Calculated properties

crystal & space group & system & method & calculated band gap [eV] & experiment \\
\hline
antifluorite disodium selenide & - & -2% biaxial strain in the (110) plane & DFT (LDA) & 2.14 & - \\
δ-titanium(II) hydride & - & +1% biaxial strain in the (001) plane & DFT-PBE & 0.00 & unstrained TiH2 (Fm-3m): band gap 0 eV (metallic, no gap) \\
2H-carborundum & P6$_3$mc, #186 & +3% biaxial strain in the (0001) plane, other dimensions held & PBE0@PBE & 3.99 & unstrained SiC (2H, P63mc): band gap 3.2 eV \\
half-Heusler TiIrSb & F$\bar{4}$3m, #216 & - & GW (G0W0@PBE) & 1.25 & optical gap 2.4 eV (diffuse reflectance) \\
cubic calcium metal & Im$\bar{3}$m, #229 & - & DFT (LDA) & 0.00 & Ca (Fm-3m): band gap 0 eV (a metal, no gap) \\
zincblende boron monophosphide & - & +2% uniaxial strain along [111], other dimensions held & DFT-PBEsol & 1.07 & unstrained BP (zincblende, F-43m): band gap 2.1 eV (300 K) \\
trigonal lithium zirconium nitride & P$\bar{3}$m1, #164 & +2% uniaxial strain along [11-20], other dimensions held & GW (G0W0@PBEsol) & 2.66 & - \\
zincblende aluminum monophosphide & - & -1.2% biaxial strain in the (001) plane & DFT-PBE & 1.48 & unstrained AlP (F-43m): band gap 2.42 eV (298 K) \\
CaZn2Sb2 & P-3m1 & -1.5% biaxial strain in the (0001) plane, other dimensions held & DFT-PBEsol & 0.00 & unstrained CaZn2Sb2 (P-3m1): band gap 0.26 eV (polycrystal, thermal gap from the Seebeck maximum) \\
rhombohedral TiSiC$_2$ & R3m, #160 & +0.75% biaxial strain in the (0001) plane & GW (G0W0@PBE) & 1.81 & - \\
cubic Si$_4$Ge$_3$C & P$\bar{4}$3m, #215 & - & DFT (LDA) & 0.00 & - \\
Ta3TiC4 & Pm-3m & - & DFT-PBE & 0.00 & - \\